DFT results

## GeSi3 [Cm], uniaxial [001] strain of +1%
GFN1-xTB (tight binding) results
atomic volume: 24 A^3/atom

## Al5W [P6_322]
PBE results
atomic volume: 15 A^3/atom

## NiAs-type NiTe [P6_3/mmc]
LDA results
atomic volume: 18 A^3/atom
experiment: volume 18.15 Å³/atom (diffraction)

## Co2ZrSi2 [I4/mmm], -2% biaxial strain in the (110) plane
r2SCAN results
atomic volume: 13 A^3/atom